Simulation summary

Ni substituting for Cu (site 1 of 2) in kesterite Cu2ZnSnSe4 (I-4) (1 in 8) was studied in hybrid DFT (HSE06), where its calculated largest spacing between adjacent energy levels near the Fermi level equals 0.581 eV, its calculated energy gap between occupied and unoccupied states equals 0.581 eV, its M_tot per cell equals 1 μ_B and its largest single-site spin moment (m_max) equals 0.946 μ_B. Measurements on undoped Cu2ZnSnSe4 (tetragonal (kesterite or stannite), I-4) find a band gap of 0.93 eV (300 K, spectroscopic ellipsometry).

ZnWO4 (P2/c) was studied in DD-RSH-CAM, where its calculated largest spacing between adjacent energy levels near the Fermi level equals 5.462 eV and its calculated energy gap between occupied and unoccupied states equals 5.462 eV.

A neutral Na-on-Hg antisite in NaHgF3 (R3c) (40-atom cell) was studied in hybrid DFT (HSE06), where its calculated largest spacing between adjacent energy levels near the Fermi level equals 3.301 eV, its calculated energy gap between occupied and unoccupied states equals 0.000 eV, its M_tot per cell equals 1 μ_B and its largest single-site spin moment (m_max) equals 0.079 μ_B.

Within HISS, In2SeS (P63mc) is found to have a calculated largest spacing between adjacent energy levels near the Fermi level of 1.769 eV and a calculated energy gap between occupied and unoccupied states of 1.769 eV.